DFT results

[r²SCAN] GdMoB4 [Pbam]: electric field gradient (EFG) Vzz at gadolinium nuclei = -7.70 ×10²¹ V/m², asymmetry parameter η of the Gd EFG tensor = 0.53, Gd quadrupolar coupling magnitude = 237 MHz, maximum gadolinium nuclear quadrupole resonance (NQR) frequency = 124 MHz, electric field gradient (EFG) Vzz at molybdenum nuclei = -2.62 ×10²¹ V/m², asymmetry parameter η of the Mo EFG tensor = 0.39
[r²SCAN+U] Fe5Ti3O12 [P1]: effective mass of electrons = 40.00 m₀
[r²SCAN] LaPdAs [P63/mmc] (remark: metallic, and in good metals electrons carry most of the heat): B/G = 2.35, P-wave velocity VP = 4.43 km s⁻¹, vt = 2.31 km s⁻¹, vm = 2.58 km s⁻¹, T_Debye = 273 K, amorphous limit of the lattice thermal conductivity = 0.63 W m⁻¹ K⁻¹
[r²SCAN] K3CdPu2O9 [P-3m1]: Nv at 300 K = 2e+20 per cm³, VB1–VB2 splitting in the spin channel of the VBM = 0.79 eV, separation of the valence-band edges of the two spin channels = 0.93 eV
[r²SCAN] LaZrTaIr2 [I-4m2]: mean La Bader volume = 22.5 Å3, mean Zr Bader volume = 14.2 Å3, mean Ta Bader volume = 16.9 Å3, mean Ir Bader volume = 28.0 Å3
[r²SCAN] ZrCoGe [P-62m]: average volume per atom = 16 A^3/atom
[r²SCAN] FeNiPt2 [P4/mmm]: DOS at EF with SOC = 0.97 per eV per atom, cohesive energy with SOC = 5.09 eV/atom
[r²SCAN] EuRh3C [Pm-3m]: single-crystal elastic constant C11 = 296 GPa, single-crystal elastic constant C12 = 141 GPa, single-crystal elastic constant C44 = 61.1 GPa
[r²SCAN shifted to the HSE06 gap] Sr2ScTaS6 [P2_1/c]: refractive index nearly perpendicular to (100) at a wavelength of 589 nm = 3.84, RI at 589 nm (6° from the c axis) = 3.92, index of refraction for b-polarized light (589 nm) = 3.98
[r²SCAN] LaRhAs [P6_3/mmc]: La 5d projected DOS at the Fermi level (states/eV per La atom) = 0.47, La 4f projected DOS at the Fermi level (states/eV per La atom) = 0.098, Rh 4d projected DOS at the Fermi level (states/eV per Rh atom) = 0.99, As 4s projected DOS at the Fermi level (states/eV per As atom) = 0.020, As 4p projected DOS at the Fermi level (states/eV per As atom) = 0.67
[r²SCAN] Nb5Pd4P4 [I4/m]: Nb 4d orbital occupancy per atom = 4.3, normalized first moment of the occupied Nb 4d projected density of states about EF = -2.92 eV, Pd 4d orbital occupancy per atom = 9.1, normalized first moment of the occupied Pd 4d projected density of states about EF = -3.91 eV, P 3p orbital occupancy per atom = 3.6, normalized first moment of the occupied P 3p projected density of states about EF = -5.24 eV
[r²SCAN] Dy4Ni13C4 [Cmmm]: width of the energy range where the principal components of Re ε differ in sign = 0.00 eV, average interband contribution to Im(ε) in the 800–2500 nm range = 38
[r²SCAN] NbV3Mn4 [Pmmm]: electric field gradient (EFG) Vzz at niobium nuclei = 1.12 ×10²¹ V/m², asymmetry parameter η of the Nb EFG tensor = 0.22, Nb quadrupolar coupling magnitude = 8.70 MHz, maximum niobium nuclear quadrupole resonance (NQR) frequency = 1.44 MHz
[r²SCAN] LaPd6Bi [P4/mmm]: incompressibility = 128 GPa
[r²SCAN] AgF3 [P6122]: mean Ag Bader volume = 13.1 Å3, mean F Bader volume = 14.4 Å3
[r²SCAN] Ba2Ir2Sn2B [C2/m]: interband imaginary permittivity ε″ at 0.5 eV = 14, interband imaginary permittivity ε″ at 0.75 eV = 21, interband imaginary permittivity ε″ at 1 eV = 24, interband imaginary permittivity ε″ at 1.25 eV = 21, interband imaginary permittivity ε″ at 1.5 eV = 15, interband imaginary permittivity ε″ at 2 eV = 9.9
[r²SCAN] RuSbTe [P2_1]: ΔEf = -0.4 eV/atom
[HSE] TmNiSb [F-43m] (remark: 4f levels left out): theoretical band gap Eg = 0.4 eV; vs experiment: band gap 0.26 eV (polycrystal, 97% dense, Arrhenius fit of the intrinsic resistivity above 750 K)
[r²SCAN+rVV10] Sb2XeF16 [P-1]: average Sb Bader charge = 3.39 e, average Xe Bader charge = 3.46 e, average F Bader charge = -0.64 e
[r²SCAN] ZrNi3Zn9 [C2/m]: mean Zr Bader volume = 15.3 Å3, mean Ni Bader volume = 13.0 Å3, mean Zn Bader volume = 13.6 Å3
[r²SCAN] Ca2Cu4GaSn3 [P-4m2]: density of electronic states at εF = 0.37 per eV per atom
[r²SCAN] Ce3Y2ThS6 [C2/m]: average volume per atom = 23 A^3/atom
[r²SCAN] ScHf2Fe3 [P4/mmm]: incompressibility = 163 GPa
[r²SCAN] CaFeNiAs2 [I-4m2]: Ca 3d projected DOS at the Fermi level (states/eV per Ca atom) = 0.18, Fe 3d projected DOS at the Fermi level (states/eV per Fe atom) = 0.57, Ni 3d projected DOS at the Fermi level (states/eV per Ni atom) = 0.46, As 4s projected DOS at the Fermi level (states/eV per As atom) = 0.022, As 4p projected DOS at the Fermi level (states/eV per As atom) = 0.27